Computed values

Compound  Space group  System  Functional  Volume [Å³/atom]  measured
FrCdICl2  P4/mmm  -  optPBE-vdW  35.1  -
CsHgBrCl2  P21/m  -  PET-MAD-S 1.6 (machine-learned potential)  41.9  -
Pt3RhCu2Al6  I4mm  -1% biaxial strain in the (001) plane  DFT-PBEsol  13.6  -
IrZrLiSi  F-43m  -  DFT-r2SCAN  14.8  -
MgPb3GeTe5  R3m  -  DFT-PBEsol  30.3  -
V5Ru  Cmmm  -1.5% biaxial strain in the (100) plane  SG4  12.8  -
GaTi3C  Cmcm  -  MACE-MPA-0 (machine-learned potential)  14.1  -
ZrMnO3  R-3  -  DFT-HSE06  12.3  -
IrBa2  P6_3mc  -  DFT-PBEsol  40.2  -
CdMgSSe  P3m1  at 3 GPa  DFT-PBEsol  24.2  -
SrCaPb2TeS3  Pm  -  r2SCAN-L  28.5  -
V4Ta5Hf3  I4mm  -  DFT-PBEsol  17.1  -
Nb4S3Se5  P3m1  -  HSE06+D3(BJ)  19.7  -
GaAg3Mg4  P4/mmm  -  DFT-r2SCAN  18.2  -
RbCsCl2  P4/mmm  -  DFT (LDA)  29.4  -
Na2ThAs2  P-3m1  -  DFT-HSE06  26.3  -
InAl3P4  Pm  -  GFN1-xTB (tight binding)  22.7  -
Al5Cu4Ni  P4/mmm  -  DFT-PBEsol  12.6  -
Sn3Ge8Pb  P3m1  -  MACE-MPA-0 (machine-learned potential)  27.6  -
In2CdSiO6  R3  -  MACE-MPA-0+D3(BJ) (machine-learned potential)  11.6  -
CsI (cesium iodide)  P6_3/mmc  -  DFT (LDA)  51.5  CsI (Pm-3m): volume 47.62 Å³/atom (diffraction)
PdKCsH2  R3m  -  N12  29.4  -
HgAg2GeSe2Te2  Fmm2  +1.5% uniaxial strain along [100]  DFT-r2SCAN  29.6  -
SnZnNb4C2  P-6m2  -  HSEsol  14.8  -
K2Cs2H3Br  Pmmm  -  DFT-r2SCAN  33.7  -
Ba3GeSe5  I4/mcm  -  DFT-PBEsol  29.5  -
Hg2SeTe  Pmmn  -  SOGGA11  25.2  -
PtPb  P63/mmc  -  MACE-MPA-0 (machine-learned potential)  23.0  volume 21.49 Å³/atom (diffraction)
chalcopyrite AgGaS2  I-42d  -  DFT (LDA)  20.3  volume 21.15 Å³/atom (diffraction)
Nb2SeS  Pmm2  -  DFT-PBEsol  16.3  -
Ta2LiNaS4  P-3m1  -  DFT-HSE06  16.5  -
AlPt  P3m1  -  OFR2  15.0  -